Computed values

crystal  space group  case  lab value  functional  remark  me* [m_0]
In8Te2Se5S  -  nanosheet, uniaxial ΔL/L0 = -1.5% along the in-plane direction orthogonal to a shortest lattice vector  -  GGA-PBEsol  -  0.18
VBrCl  Cm  -  -  PBE+D3(BJ)  doubtful  1.52
SrCaZr2O6  Cmmm  on the lattice of BaCaZr2O6  -  GGA-PBE  -  0.56
LiBiTi2O6  R3  -2% biaxial strain in the (0001) plane  -  GGA-PBE  doubtful  1.71
scandium tantalate (ScTaO4)  Cmmm, no. 65  in the YTaO4 lattice  -  GGA-PBE  doubtful  0.96
24R-silicon carbide  -  (0001) biaxial strain, ε = +3%  unstrained SiC (phase not stated): electron mass 0.6 m_e  SCAN  -  0.41
RbLiTa2O6  Pmm2, no. 25  -  -  GGA-PBE  -  0.49
BaSnZr2O6  I-42m  -  -  r²SCAN  doubtful  0.54
SnSiO4  C2, no. 5  -  -  r²SCAN  -  0.63
Tl6SiGeF14  Cmmm, no. 65  P = 3 GPa  -  r²SCAN  -  0.48
Al2PAs  P3m1, no. 156  strained +3.6% in shear between [0001] and [1-100]  -  PBEsol+D3(BJ)-ATM  doubtful  0.35
Sn2GeS5Se  -  nanosheet  -  GGA-PBE  doubtful  0.35
MgPbS2  R3m, no. 160  -  -  r²SCAN+rVV10  -  0.55
o-hafnium oxide  Pca21, no. 29  (001)-plane biaxial strain: +2%, cell clamped out of plane  -  GGA-PBE  -  1.89
ScYAl2N4  P2/m, no. 10  -  -  mBJ  -  0.44
chalcopyrite BeSiN2  I-42d  -1.6% uniaxial strain along [001]  -  GGA-PBEsol  -  0.35
arsenic triselenide (As2Se3)  C2/m, no. 12  uniaxial strain ∥ [001]: +1%  unstrained As2Se3 (phase not stated): electron mass 0.36 m_e  DFT-LDA  -  0.21
zinc indium selenide (ZnIn2Se4)  Aem2, no. 39  (001) biaxial strain, ε = +1.2%  -  SCAN  -  0.13
SrPbTi2O6  I4mm  -  -  mBJ  doubtful  0.88
Al3P2As  I-4m2, no. 119  -  -  WC  doubtful  0.32
wurtzite ZnO  P63mc  -  electron mass 0.24 mₑ  GGA-PBE  -  0.13
Na3SbSeS3  R3m  -2.25% biaxial strain in the (0001) plane  -  r²SCAN  -  0.90
Y2GaN3  P3m1, no. 156  in the In2GaN3 lattice  -  GGA-PBEsol  -  0.32
Sc7InN8  C2/m  +0.5% biaxial strain in the (010) plane  -  r²SCAN+D3(BJ)-ATM  doubtful  0.31